First-principles data

Crystal; Space group; System; measured; Theory; Result
Hg₇S₅Se₂; I4̄m2; -; -; PET-MAD-S 1.6+D3(BJ) (machine-learned potential); ΔHf -0.26 eV per atom
WRu4Ir; Amm2; -2.4% uniaxial strain along [100]; -; DFT-PBEsol; calculated electronic band gap 0.00 eV
Pb₂InNbO₆; Amm2; -; -; AM05; calculated Eg (direct) 2.915 eV
In₂AlAs₃; P3̄m1; -; -; HSE06+D3(BJ); calculated electronic band gap 0.00 eV
ZnCoNiO₄; Imma; -; -; DFT-PBE; atomic volume 9.9 Å³/atom
berlinite AlPO4; P3121; +2% biaxial strain in the (0001) plane; -; PET-MAD-S 1.6+D3(BJ) (machine-learned potential); "energy relative to the unstrained structure 2.191 meV per atom; average in-plane stress (σxx + σyy)/2 (tensile > 0) 1.350 GPa"
HfSnO4; P4/mmm; at 4 GPa; -; DFT-PBEsol; atomic volume 10.7 Å³/atom
CsRbSnI6; F-43m; +2.25% uniaxial strain along [111]; -; rSCAN; calculated Eg (direct) 0.186 eV
Ga₃AlN₄; Pm; +1.5% shear strain between [010] and [001]; Ga3AlN4 (alloy, P63mc): band gap = 3.95 eV (film, 106 nm, 300 K, spectroscopic ellipsometry); HSE06@PBE; calculated Eg (direct) 3.707 eV
YNi₂Ge₂; I4/mmm; -; -; DFT-PBEsol; ρλ along the c-axis 9.164 10⁻¹⁶ Ω m²
CdMn2ZnSe4; Pm; -1.5% biaxial strain in the (100) plane; -; MACE-MPA-0 (machine-learned potential); atomic volume 26.1 Å³/atom
MoCu₂Al; F4̄3m; -; -; SevenNet-0 (machine-learned potential); B0 169 GPa